First-principles data

Formula & Symmetry & Case & Method & Remark & Result & observed \\
\hline
InGaN2 & P3m1 & -1.5% biaxial strain in the (11-20) plane & DFT-PBE & doubtful: the gap is so narrow that the bands may be inverted & mean electron effective mass 0.05 electron masses & - \\
Ga6P5As & C222, No. 21 & - & PET-OMAD-S (machine-learned potential) & - & formation energy -0.38 eV per atom & - \\
MoSTe & R3m, No. 160 & - & GW (G0W0@PBE) & - & theoretical band gap 0.81 eV & - \\
FeCoO2 & P3m1 & +1.5% uniaxial strain along [0001] & DFT-PBEsol & - & volume 9.4 Å³ per atom & - \\
MnFe & P4/mmm & on the lattice of MnGa & r2SCAN+rVV10 & - & net magnetic moment 3.25 μB per atom & - \\
Ba3ZrPb2O9 & P4/mmm & - & DFT (r2SCAN) & doubtful & density of states within about 0.4 eV of the Fermi level 0.028 states/eV per atom & - \\
wurtzite aluminum nitride & - & applied [1-100]–[0001] shear of +3.38% & DFT-PBEsol & without LO-TO splitting & highest zone-center phonon frequency 716 cm⁻¹ & AlN (F-43m): highest zone-centre phonon = 646 cm⁻¹ (film, infrared spectroscopic ellipsometry) \\
Ba2ZrTiO6 & Pmm2 & - & MACE-MPA-0+D3(BJ) (machine-learned potential) & - & formation energy -3.38 eV per atom & - \\